Simulation summary

PBE+D3(BJ) predicts that trigonal AlGaInP$_3$ [P3m1, No. 156] (-3% biaxial strain in the (0001) plane, other dimensions held) has a calculated lowest direct band-gap energy E$_{dir}$ of 1.206 eV.
PET-OMAD-S (machine-learned potential) gives cubic ZnAg$_3$ [Pm$\bar{3}$m, No. 221] a cell volume per atom of 15.9 A^3/atom.
PBEsol gives rock-salt GeS [Fm$\bar{3}$m, No. 225] (at 2 GPa) a polycrystalline shear modulus in the Voigt-Reuss-Hill approximation of 57.25 GPa, a Young's modulus E in the Hill approximation of 139.0 GPa, an elastic stiffness coefficient c$_{11}$ of 225.4 GPa, an elastic stiffness coefficient c$_{12}$ of 8.91 GPa and an elastic stiffness coefficient c$_{44}$ of 36.29 GPa.
CHGNet 0.3.0 (machine-learned potential) predicts that tetragonal SnHfSr$_3$O$_7$ [I4mm, No. 107] has a lowest optical phonon frequency at Γ (imaginary shown as negative) of -100.2 cm^-1.
PET-MAD-S 1.6+D3(BJ) (machine-learned potential) gives tetradymite-type Sb$_2$SeTe$_2$ [R$\bar{3}$m, No. 166] (remark: without LO-TO splitting) a highest Γ-point phonon frequency of 184 cm^-1. Experimentally, it has a highest zone-centre phonon of 168 cm⁻¹ (rhombohedral tetradymite-type, 300 K, polarised micro-Raman).
SCAN gives orthorhombic Ta$_2$LiRbO$_6$ [Pmm2, No. 25] (+2% uniaxial strain along [100], other dimensions held) an electron band mass of 0.51 m_0.
LDA gives trigonal ordered Cd$_{0.25}$Zn$_{0.75}$S [P3m1, No. 156] (-0.75% biaxial strain in the (10-10) plane) a cell volume per atom of 20.1 A^3/atom.
PBE gives Ca2ScNbO6 [P4/mmm] a ΔE$_f$ of -3.00 eV per atom.
PBEsol gives rhombohedral AlCo [R$\bar{3}$m, No. 166] (-1% biaxial strain in the (0001) plane) a magnetic moment of 0.27 μ_B/atom.
WC gives tetragonal ordered Ge$_{0.5}$Si$_{0.5}$S$_2$ [I$\bar{4}$, No. 82] (+3.6% uniaxial strain along [110]) an electron band mass of 0.72 m_0.
PBE predicts that orthorhombic Au$_4$GeSiSb$_4$ [Amm2, No. 38] has a cell volume per atom of 24.5 A^3/atom.
AM05 gives ZrTiVSi3 [Amm2] a cell volume per atom of 15.1 A^3/atom.
PBE gives triclinic AgHZnP$_2$O$_7$ [P$\bar{1}$, No. 2] (on the lattice of NaHZnP2O7) a mean nearest-neighbor separation of 1.559 Å and an average Ag-site bond length (9 nearest neighbors) of 2.670 Å.
r²SCAN gives InAlN2 [Pna21] (+2% uniaxial strain along [010]) a distance from nitrogen to the furthest atom in its first coordination sphere of 1.908 Å and an average transverse strain of -0.580 %.
PBE gives β-FeP$_4$ (-4.5% biaxial strain in the (001) plane) a calculated band gap of 0.86 eV. When unstrained FeP4 (monoclinic, P21/c) is measured, the band gap is 0.32 eV (300 K, thermal gap, twice the resistivity activation energy, resistivity vs temperature).
PBEsol gives tetragonal AlIn$_2$SbAs$_2$ [I$\bar{4}$m2, No. 119] (remark: doubtful: it includes the strain energy of another functional's geometry) a ΔE$_f$ of -0.18 eV per atom.
PBEsol gives Al2PSb [R3m] (-1% biaxial strain in the (0001) plane) a strain perpendicular to the (0001) plane of 0.538 %.
PET-MAD-S 1.6 (machine-learned potential) gives rhombohedral Al$_3$Sc$_3$YN$_7$ [R3m, No. 160] (+3.6% biaxial strain in the (0001) plane) a ΔE vs. the undeformed cell of 40.36 meV per atom and a mean in-plane stress (negative in compression) of 16.21 GPa.
revPBE predicts that monoclinic TaYO$_4$ [P2$_1$, No. 4] (+2% biaxial strain in the (001) plane, other dimensions held) has a hole effective mass m$_h$* harmonically averaged over directions of 1.905 m_0.
rigid-ion Morse (force field) predicts that K2NiF4-type SnBa$_2$O$_4$ (+3% biaxial strain in the (001) plane) (remark: without LO-TO splitting) has a highest Γ-point phonon frequency of 589 cm^-1.
PET-OMAD-S (machine-learned potential) predicts that monoclinic GeSi$_{11}$ [C2, No. 5] has a bulk elastic modulus of 86 GPa.
r²SCAN+SOC gives cubic perovskite BiAlO$_3$ [Pm$\bar{3}$m, No. 221] (remark: doubtful) a hole effective mass m$_h$* harmonically averaged over directions of 1.214 m_0.
rev-vdW-DF2 predicts that hexagonal CdSnSe$_2$ [P$\bar{6}$m2, No. 187] (on the lattice of SnHgSe2) (remark: doubtful) has a DOS within ~0.2 eV of E$_F$ of 0.049 states/eV per atom.
HSE06 gives ScBi2FeO6 [R3] (remark: not the ground state) a calculated band gap of 3.49 eV.
EAM (force field) predicts that tetragonal CuCoTi$_2$ [P4/mmm, No. 123] (-0.5% biaxial strain in the (100) plane) has a cell volume per atom of 14.4 A^3/atom.
PBEsol gives tetragonal AlPO$_4$ [I$\bar{4}$, No. 82] a hole effective mass m$_h$* harmonically averaged over directions of 3.915 m_0.
PBEsol predicts that orthorhombic SnGe$_3$Si$_2$N$_8$ [Imm2, No. 44] (+2% biaxial strain in the (001) plane, other dimensions held) has an electron band mass of 0.21 m_0.
rev-vdW-DF2 predicts that ilmenite-type SnCaO$_3$ (+1% uniaxial strain along [0001]) has a cell volume per atom of 13.9 A^3/atom. As measured, unstrained SnCaO3 (R-3) has a volume of 13.29 Å³/atom (diffraction).
PET-OMAD-S (machine-learned potential) gives La2Rh2Cd [P4/mbm] a cell volume per atom of 22.5 A^3/atom.
PBE predicts that Pb2ZnS2Se [P3m1] (on the lattice of Pb2SnS2Se) has a mean nearest-neighbor separation of 2.751 Å and an average Zn-site bond length (6 nearest neighbors) of 2.899 Å.
PBE gives monoclinic ordered Ga$_{0.5}$Al$_{0.5}$N [Cm, No. 8] (-1% biaxial strain in the (001) plane) a hole effective mass m$_h$* harmonically averaged over directions of 0.587 m_0, a ΔE vs. the undeformed cell of 2.629 meV per atom and a mean in-plane stress (negative in compression) of -3.691 GPa.
PBEsol gives monoclinic RuPtGeSi [P2$_1$, No. 4] (on the lattice of PtNiGeSi) a DOS within ~0.2 eV of E$_F$ of 0.307 states/eV per atom.